Computed values

| Formula | Space group | Case | Method | Remark | Result | expt. |
|---|---|---|---|---|---|---|
| HgSO4 (mercuric sulfate) | No. 141 | - | r²SCAN+rVV10 | - | density 6.40 g/cm^3; E_coh per atom 3.65 eV per atom | HgSO4 (rhombic, Pmn21): density 6.47 g/cm³ (293 K) |
| Na3ScF6 (sodium hexafluoroscandate) | No. 225 | - | r2SCAN meta-GGA | - | average volume per atom 14 Å^3/atom | Na3ScF6 (P21/c): volume 13.20 Å³/atom (diffraction) |
| In3Te2Se2 | No. 164 | - | optB86b-vdW | - | magnetic moment per atom 0.0 μB per atom | - |
| HeTi2Ni2Al10 | No. 139 | - | r2SCAN meta-GGA | - | average volume per atom 15 Å^3/atom | - |
| Cu2O grown in a hydrogen ambient (10^0 bar, 500 °C, anion share 1) with Na at a doping level of 10^15 cm⁻³ and given a post-growth anneal at 500 °C | - | - | VASP (PBEsol) | hydrogen from H2 or its compound with the anion, whichever gives it the lower chemical potential | acceptor level EA 0.145 eV; log10 of the compensating charge concentration in cm⁻³ 13.43 | - |
| NaBiO3 (sodium bismuthate) | No. 12 | - | HSE06 hybrid DFT | - | calculated Eg 2.5 eV | NaBiO3 (R-3): band gap 2.62 eV |
| Si: the Si(001) surface with 1 B, 1 Cl and 2 Si added, structure 96fc90 | - | - | Our DFT code (PBEsol) | - | relative energy (starting structure = 0) -0.08 eV | - |
| magnesium beryllium oxide (MgBe2O3) | No. 36 | - | HSE06 hybrid DFT | - | calculated smallest direct band-gap energy Eg,dir 7.21 eV | - |
| HfO2: monoclinic HfO2 with 1 Ag, 1 F and 1 H added, in charge state +2, structure ac52bb | - | - | Our DFT code (PBEsol) | - | relative energy (starting structure = 0) -0.81 eV | - |
| AlPO4 molecular sieve with the ATO structure at 3.5 bar and 312 K | - | CF4 alone | Our DFT code (r²SCAN-D4) | - | Qst 33.3 kJ mol⁻¹ | - |
| PbTi(BO3)2 | No. 148 | - | r²SCAN+rVV10 | - | average volume per atom 11 Å^3/atom | - |
| strontium gold nitride (SrAuN) | No. 12 | - | r²SCAN+rVV10 | - | magnetic moment per atom 0.1 μB per atom | - |